First-principles data

Task: estimate the PET-OMat-S (machine-learned potential) result for monoclinic BaAuNaSe2 [P2/c].
Answer: atomic volume 31 Å3/atom

Q: What does r²SCAN give for rhombohedral ordered Sn0.6Ge0.4 [R3m]?
A: The atomic volume is 30 Å3/atom.

Q: What does PBEsol give for tetragonal Lu2Ba2O5 [P4/mmm] ((001) plane strained biaxially by +1.5%)?
A: The atomic volume is 17 Å3/atom.

Q: What does r²SCAN give for rhombohedral ordered Cd0.8Hg0.2S0.6Te0.4 [R3m]?
A: The atomic volume is 29 Å3/atom.

Q: What does LDA give for monoclinic Sr2GeSe4 [P2_1/m]?
A: The atomic volume is 27 Å3/atom.
Measurements on Sr2GeSe4 (Ama2) find a volume of 28.70 Å³/atom (diffraction).

Q: What does rev-vdW-DF2 give for rhombohedral Al4CoRu2 [R-3m]?
A: The atomic volume is 14 Å3/atom.

Q: What does BEEF-vdW give for rhombohedral CoRu3La2 [R-3m]?
A: The atomic volume is 19 Å3/atom.

Task: estimate the LDA result for monoclinic Sn4Ni3 [C2/m] (under an applied pressure of 20 GPa).
Answer: atomic volume 15 Å3/atom
As measured, Sn4Ni3 (C2/m) at ambient pressure has a volume of 17.86 Å³/atom (diffraction).

Q: What does MACE-MPA-0 (machine-learned potential) give for rhombohedral NaSbSe2 [R-3m]?
A: The atomic volume is 27 Å3/atom.

Q: What does r²SCAN give for triclinic TlCaSbBr3Cl3 [P1]?
A: The atomic volume is 35 Å3/atom.

Task: estimate the PET-OMat-S (machine-learned potential) result for tetragonal Cu2NiPt [P4/mmm].
Answer: atomic volume 13 Å3/atom

Task: estimate the rev-vdW-DF2 result for monoclinic TaSn3Se6Te2 [P2/m].
Answer: atomic volume 28 Å3/atom

Task: estimate the HISS result for hexagonal Mn3Ir3CrV [P-6m2].
Answer: atomic volume 12 Å3/atom

Task: estimate the PET-OMat-S (machine-learned potential) result for Ba2SrCl6 [P-62m].
Answer: atomic volume 29 Å3/atom

Task: estimate the r2SCAN+D4 result for tetragonal CuNaC2 [P4/mmm] (-1% uniaxial strain parallel to [100]).
Answer: atomic volume 17 Å3/atom

Q: What does PBEsol give for tetragonal CuCa2N2 [I4/mmm]?
A: The atomic volume is 15 Å3/atom.

Task: estimate the AM05 result for monoclinic AuGeAs2 [C2/m] (under an applied pressure of 10 GPa).
Answer: atomic volume 18 Å3/atom

Task: estimate the r²SCAN result for B3N2P [Imm2] (+1.2% biaxial strain in the (100) plane).
Answer: atomic volume 8 Å3/atom

Task: estimate the PET-OMAD-S (machine-learned potential) result for rhombohedral C3Si5Ge8 [R3m].
Answer: atomic volume 18 Å3/atom

Task: estimate the HSE12s result for Mg3Hf3NiPd5 [Cmm2].
Answer: atomic volume 17 Å3/atom

Task: estimate the r²SCAN result for HgMg3Te4 [Amm2] (-1% uniaxial strain along [001]).
Answer: atomic volume 34 Å3/atom

Task: estimate the PET-OMat-S (machine-learned potential) result for CdZn4Se2Te3 [R3m].
Answer: atomic volume 28 Å3/atom

Task: estimate the SevenNet-l3i5 (machine-learned potential) result for rhombohedral Cd3SnSSe3 [R3m].
Answer: atomic volume 24 Å3/atom

Task: estimate the HISS result for tetragonal ordered In0.5Ga0.5As [P4/nmm].
Answer: atomic volume 22 Å3/atom